Be1 S1 (P42/mnm, No. 136) (biaxially strained by +1.5% in the (001) plane) was studied in HSE06+BSE, where its refractive index at 589 nm with excitons equals 2.409.

Within AM05, Hf2 N4 Nb1 V1 (P3m1, No. 156) is found to have a density of states within about 0.2 eV of the Fermi level of 0.376 states/eV per atom.

Ga2 Hf3 In1 Ru6 (Immm, No. 71) was studied in HSE, where its formation energy equals -0.71 eV per atom.

α-PbO2-type GeO2 was studied in r²SCAN+D3(BJ)-ATM (remark: without LO-TO splitting), where its highest zone-center phonon frequency equals 827 cm⁻¹. As measured, GeO2 (rutile, P42/mnm) has a highest zone-centre phonon of 870 cm⁻¹ (single crystal, nonpolarized backscattering Raman).

hexagonal GeSb4Te7 (P-3m1) (+1.6% uniaxial strain along [1-100]) was studied in HISS, where its calculated band gap equals 0.53 eV. When GeSb4Te7 (amorphous) is measured, the optical gap is 0.5 eV (film, optical transmission).

Within HSE, Ir1 Ru7 (Fm-3m, No. 225) (fixed IrPt7 cell) is found to have a calculated band gap of 0.00 eV.

Within HSE, Pb3SeTe2 (Immm) (on the lattice of Ba3SeTe2) is found to have a calculated band gap of 1.38 eV.

Cd6S2Te3Se (P1) was studied in SevenNet-l3i5+D3(BJ) (machine-learned potential), where its volume equals 30.2 Å³ per atom.